[revTPSS] zincblende cadmium sulfide (F-43m), under biaxial strain of -1.2% in the (001) plane: hole eff. mass (directional harmonic avg.) = 0.307 mₑ, strain energy per atom = 1.098 meV per atom, average in-plane stress (σxx + σyy)/2 (tensile > 0) = -0.518 GPa; vs experimental value: unstrained CdS (P63mc): hole mass = 0.8 m_e (300 K)
[PBEsol] NaNCO (R3m), under biaxial strain of +0.5% in the (0001) plane: hole eff. mass (directional harmonic avg.) = 2.463 mₑ, strain energy per atom = -0.013 meV per atom, average in-plane stress (σxx + σyy)/2 (tensile > 0) = 0.190 GPa
[PBEsol] BeZnS2 (P63mc): hole eff. mass (directional harmonic avg.) = 0.541 mₑ, G_VRH = 44.81 GPa, isotropic Young's modulus in the Voigt–Reuss–Hill (VRH) scheme = 114.5 GPa, C11 = 142.9 GPa, C12 = 57.81 GPa
[r²SCAN] rocksalt cesium fluoride (Fm-3m): hole eff. mass (directional harmonic avg.) = 1.966 mₑ
[SCAN] NaSbN2 (R-3m): hole eff. mass (directional harmonic avg.) = 1.768 mₑ
[PBE] GeSi3 (P3m1), ε = -1.5% along [0001], all other strain components zero: hole eff. mass (directional harmonic avg.) = 0.210 mₑ
[PBE+D3(BJ)] Al2PAs (P-4m2), (001) plane strained biaxially by +2%, remaining dimensions unchanged: hole eff. mass (directional harmonic avg.) = 0.278 mₑ, strain energy per atom = 9.263 meV per atom, average in-plane stress (σxx + σyy)/2 (tensile > 0) = 3.333 GPa
[revTPSS] zinc-blende CdTe (F-43m): hole eff. mass (directional harmonic avg.) = 0.177 mₑ; vs experimental value: hole mass = 0.72 m_e
[PBE+D3] Al2PSb (P-4m2), external pressure of 4 GPa: hole eff. mass (directional harmonic avg.) = 0.253 mₑ
[GLLB-SC] BaF2 (Fm-3m), on the lattice of PbF2 (remark: doubtful): hole eff. mass (directional harmonic avg.) = 3.489 mₑ
[PBEsol] GaAl2BN4 (I-42m): hole eff. mass (directional harmonic avg.) = 0.600 mₑ
[PW91] MgZnO2 (P-4m2), -1.6% biaxial strain in the (100) plane: hole eff. mass (directional harmonic avg.) = 0.805 mₑ, strain energy per atom = 4.212 meV per atom, average in-plane stress (σxx + σyy)/2 (tensile > 0) = -3.332 GPa
[PBEsol] half-Heusler titanium cobalt antimonide, under biaxial strain of +2.4% in the (001) plane: hole eff. mass (directional harmonic avg.) = 0.730 mₑ, strain energy per atom = 17.30 meV per atom, average in-plane stress (σxx + σyy)/2 (tensile > 0) = 6.977 GPa; vs experimental value: unstrained TiCoSb (half-Heusler C1b, F-43m): hole mass = 1.9 m_e (single crystal, heavy holes, ARPES)
[PBEsol] ScAl2N3 (P3m1): hole eff. mass (directional harmonic avg.) = 1.758 mₑ, G_VRH = 60.66 GPa, isotropic Young's modulus in the Voigt–Reuss–Hill (VRH) scheme = 163.3 GPa, C11 = 307.8 GPa, C12 = 116.0 GPa
[LDA+SOC] half-Heusler ScNiSb (F-43m) (remark: doubtful: the gap is so narrow that the bands may be inverted): hole eff. mass (directional harmonic avg.) = 0.377 mₑ
[PBEsol] Cu3AlGa2O6 (C2/m) (remark: doubtful): hole eff. mass (directional harmonic avg.) = 1.673 mₑ
[optB88-vdW] antimony thiophosphate (I-4): hole eff. mass (directional harmonic avg.) = 0.620 mₑ
[MS2] CsK2P (Fm-3m) (remark: doubtful): hole eff. mass (directional harmonic avg.) = 0.975 mₑ
[TPSS] calcite-type magnesium carbonate, under biaxial strain of +1% in the (0001) plane: hole eff. mass (directional harmonic avg.) = 3.125 mₑ, strain energy per atom = 1.375 meV per atom, average in-plane stress (σxx + σyy)/2 (tensile > 0) = 2.709 GPa
[WC] CdZnS2 (P-4m2), on the lattice of CdZnSe2: hole eff. mass (directional harmonic avg.) = 0.268 mₑ
[r2SCAN+rVV10] MgPb2S2Se (I4/mmm): hole eff. mass (directional harmonic avg.) = 0.419 mₑ
[r²SCAN] InGa2P3 (I-4m2): hole eff. mass (directional harmonic avg.) = 0.218 mₑ
[PBEsol] lanthanum yttrium oxide (P3m1), external pressure of 3 GPa (remark: doubtful): hole eff. mass (directional harmonic avg.) = 1.114 mₑ
[r²SCAN] CaCdC2O6 (R-3): hole eff. mass (directional harmonic avg.) = 2.012 mₑ